crystal  space group  system  experiment  functional  result
Dy2Ru2GaSi3  P21/m  neutral Dy vacancy, Dy-rich  -  DFT (r2SCAN)  formation energy E_f 4.55 eV
Ag32AuF40Li7  P1, no. 1  -  -  DFT (r2SCAN)  shear elastic modulus 14 GPa; Young modulus 39 GPa
AlSiAsO6  P42nm  interstitial F  -  r2SCAN, against HSE06's band edges  donor ionisation energy (E_C − E_D) 2.38 eV; acceptor ionization energy 2.35 eV; depth of the defect's deepest level from the nearer band edge 2.35 eV
Ba2Pt8Rb  Cm, no. 8  -  -  DFT (r2SCAN)  volume per atom 20.4 Å3/atom
CdF4H10Ni12O16  C2/m, no. 12  -  -  r2SCAN+U  B_0 89 GPa
AlCuS5Si2Te  P2, no. 3  -  -  DFT (r2SCAN)  volume per atom 21.4 Å3/atom
CuK2O4Si  Pca2_1, no. 29  -  -  hybrid DFT (HSE06)  calculated band gap E_g 3.14 eV
MgCO3 (magnesium carbonate)  R32, no. 155  -  MgCO3 (R-3c): formation enthalpy = -268 kcal/mol, or -2.32 eV/atom (298 K)  r2SCAN+rVV10  formation energy -2.21 eV atom⁻¹
TiSb2 (titanium diantimonide)  C2/m, no. 12  -  TiSb2 (I4/mcm): volume = 21.42 Å³/atom (293 K, diffraction)  r2SCAN+rVV10  volume per atom 22.3 Å3/atom
Na2CuAl4Si2  I4/mmm  -  -  RPA on RPBE's orbitals, for r2SCAN's lowest face  surface formation energy calculated within the random-phase approximation (RPA) 0.32 J m-2
Li3YPt2In2  R3m  -  -  DFT (r2SCAN)  shear elastic modulus 25 GPa; Young modulus 68 GPa
Ba2Sr4C9  C2/m  -  -  DFT (r2SCAN)  crystallographic density D_x 4.42 g cm⁻³; decomposition energy ΔE_d (compound minus competing phases) 8 meV per atom; cohesive energy 5.47 eV atom⁻¹
Al2CaCu3  Pnma, no. 62  -  -  DFT (r2SCAN)  B_0 79 GPa
C5Sc7  C2/m, no. 12  -  -  DFT (r2SCAN)  formation energy -0.55 eV atom⁻¹
InO4Pa  P2/c, no. 13  -  -  DFT (r2SCAN)  formation energy -3.02 eV atom⁻¹
Ag2PbZnS4  I-4  -  -  hybrid DFT (HSE06)  calculated smallest direct band-gap energy E_g,dir 0.65 eV; calculated band gap with SOC 0.67 eV
CMoN2Nb2  Amm2, no. 38  -  -  DFT-PBEsol  calculated band gap E_g 0.00 eV
Hf4GaBi2N2  P63/mmc  -  -  DFT (r2SCAN)  crystallographic density D_x 12.07 g cm⁻³; decomposition energy ΔE_d (compound minus competing phases) 73 meV per atom; cohesive energy 5.70 eV atom⁻¹; DOS at the Fermi level 0.30 per eV per atom
Hg2Zr8N7  P-3m1  -  -  DFT (r2SCAN)  crystallographic density D_x 8.69 g cm⁻³; decomposition energy ΔE_d (compound minus competing phases) 15 meV per atom; cohesive energy 6.34 eV atom⁻¹; DOS at the Fermi level 0.31 per eV per atom
BeClCsF4Mg  F-43m, no. 216  -  -  hybrid DFT (HSE06)  formation energy -3.09 eV atom⁻¹
Fr2Pd3Se4  Fmmm  neutral Se vacancy  -  DFT (r2SCAN)  change in total supercell magnetisation on introducing a vacancy 0.00 μB
HfTa2C3  P4/nmm  -  -  DFT (r2SCAN)  B_0 305 GPa
LiMg15Al2Te18  P-1  Na on Mg's site  -  derived from HSE06, and from the study of a defect (r2SCAN, against HSE06's band edges)  impurity acceptor level depth, measured from the closest band edge 1.05 eV
Ge2SiO6  Pnma  -  -  r2SCAN+rVV10, without spin-orbit coupling, over all directions  CBM effective mass 0.38 m_e